Crystal, Symmetry, Case, Theory, Remark, Volume [Å³ per atom], lab value
D022 VPt3, I4/mmm, +1.2% (001) biaxial strain, DFT-r2SCAN, doubtful, 14.9, unstrained VPt3 (I4/mmm): volume 14.36 Å³/atom (diffraction)
Zn2Hg2SSe3, P3m1, -, Stillinger-Weber (force field), -, 24.6, -
COSe, R3m, +4.5% (10-10) biaxial strain, r2SCAN+D3(BJ), -, 24.7, -
Cu4Ge2TeSSe4, Cm, -1% (010) biaxial strain, PET-OMat-S (machine-learned potential), -, 22.2, -
D019 MoIr3, -, -, DFT-r2SCAN, -, 14.5, volume 14.29 Å³/atom (diffraction)
Na2Al2As3, P21/c, -1.2% (010) biaxial strain, PET-MAD-S 1.6 (machine-learned potential), -, 22.4, unstrained Na2Al2As3 (P21/c): volume 22.70 Å³/atom (diffraction)
Pd6AuCu, P4/mmm, uniaxially strained by +2.4% along [001], DFT-HSE06, -, 15.0, -
C3H5N5, P21/c, -, rVV10, -, 8.8, "volume 9.01 Å³/atom (298 K, diffraction)"